Compound & Space group & System & Theory & Remark & Result & lab value \\
\hline
RuZnB$_{4}$ & Pmm2, no. 25 & - & PET-OMat-S (machine-learned potential) & - & lowest zone-center optical phonon frequency (negative if imaginary) 87.94 cm⁻¹ & - \\
Ca$_{2}$TiSnO$_{6}$ & R3, no. 146 & - & MACE-MPA-0+D3(BJ) (machine-learned potential) & - & E$_{form}$ -2.91 eV per atom & - \\
rock-salt ZnO & - & neutral Zn monovacancy, 54-atom cell & HSE06+D3(BJ)-ATM & - & calculated max. energy gap near E$_{F}$ 2.721 eV; calculated E$_{gap}$ (HOMO-LUMO) 0.000 eV; maximum local spin moment 0.151 μ_B & undoped ZnO (wurtzite, P63mc): band gap = 3.37 eV \\
scheelite-type ZrGeO$_{4}$ & - & (001) slab, 7.9 Å film & GGA-PBE & - & EA 3.60 eV & - \\
TiCuAl2 & Imm2 & (100) surface, 4.1 Å film & GGA-PBE & - & mean nearest-neighbour (NN) spacing 2.623 Å; extent of the slab's atomic coordinates along the surface normal 2.747 Å; min. internuclear distance 2.464 Å & - \\
chalcopyrite AgInTe$_{2}$ & - & - & DFT-LDA & - & average volume per atom 32.1 Å3/atom & volume = 33.02 Å³/atom (diffraction) \\
Ca$_{2}$Ti$_{2}$O$_{5}$S & Amm2, no. 38 & - & r2SCAN+rVV10 & - & average volume per atom 13.8 Å3/atom & - \\
ordered MoS$_{0.75}$Se$_{1.25}$ & P3m1, no. 156 & P substitutional on Se (site 5 of 5), 20% P & DFT-LDA & doubtful & net μ$_{spin}$ per cell 0.416 μ_B; maximum local spin moment 0.128 μ_B & - \\
LiMoC$_{2}$ & R$\bar{3}$m, no. 166 & Bi substitutional on Mo, 1 in 7 & r²SCAN & doubtful: the cells may differ in a second way, such as a distortion that only some of them made, so their differences needn't come from the stated change & lattice constant a 3.189 Å; lattice constant c 15.53 Å; relative change in mean atomic volume 7.899 % & - \\
orthorhombic InS & - & - & PET-MAD-S 1.6 (machine-learned potential) & - & average volume per atom 24.7 Å3/atom & volume = 23.29 Å³/atom (diffraction) \\
Au$_{3}$CuSn$_{4}$ & C2/m, no. 12 & (100) slab, 16.2 Å film & GGA-PBEsol & - & mean nearest-neighbour (NN) spacing 2.672 Å; extent of the slab's atomic coordinates along the surface normal 15.70 Å; min. internuclear distance 2.542 Å & - \\
ordered Hf$_{0.75}$Zr$_{0.25}$Se$_{1.5}$S$_{0.5}$ & - & sheet & PBE0@PBE & - & calculated energy gap 2.16 eV & - \\
Hf2TiCN2 & Imm2 & - & GGA-PBE & - & E$_{form}$ -1.46 eV per atom & - \\
PtNi$_{2}$ & Immm, no. 71 & (001) slab, 3.9 Å film & GGA-PBEsol & - & vacuum work function 4.50 eV & - \\
Mg2SnSiN4 & Pc & neutral N vacancy (site 1 of 4), 32-atom cell & r2SCAN+D3(BJ) & - & net μ$_{spin}$ per cell 1 μ_B; maximum local spin moment 0.142 μ_B & - \\
ordered W$_{0.5}$Mo$_{0.5}$S$_{1.75}$Te$_{0.25}$ & P3m1, no. 156 & As substitutional on S (site 5 of 7), 1 in 21 & rVV10 & - & substitution energy 2.01 eV & - \\
TiPtSi$_{2}$ & Pm, no. 6 & neutral Pt-on-Ti antisite (site 2 of 4), 32-atom cell & GGA-PBEsol & - & density of electronic states g(E) within roughly 0.4 eV on either side of the Fermi level 0.560 states/eV per atom & - \\
InGaS2 & P3m1 & sheet, 1 layer & HSE & - & calculated minimum vertical band gap 3.078 eV & - \\
GaNO$_{4}$ & I$\bar{4}$, no. 82 & (100) slab, 4.5 Å film & DFT-LDA & - & EA 4.90 eV & - \\
Ba$_{2}$GaVO$_{6}$ & Fm$\bar{3}$m, no. 225 & - & PBE0 & - & calculated energy gap 3.58 eV & - \\
SnO & - & sheet & HSE & - & calculated max. energy gap near E$_{F}$ 3.927 eV; calculated E$_{gap}$ (HOMO-LUMO) 3.927 eV & - \\
MgZn3Ge2Si2N8 & P1 & - & r²SCAN & - & energy relative to the composition-weighted average of Zn$_{2}$GeSiN$_{4}$ and Mg$_{2}$GeSiN$_{4}$ in their P21 forms -2.081 meV per atom & - \\
HfGe$_{2}$ & - & (001) film, about 9 Å thick, with Zr for the outermost Hf & DFT-LDA & - & mean nearest-neighbour (NN) spacing 2.609 Å; vertical height h between the lowest and highest atoms 7.655 Å; substituent–host NN distance in the slab 2.667 Å & - \\
Sn3SiGe2C6 & Cm & (010) surface, 15.3 Å film & HSE06@PBE & - & calculated energy gap 1.20 eV & - \\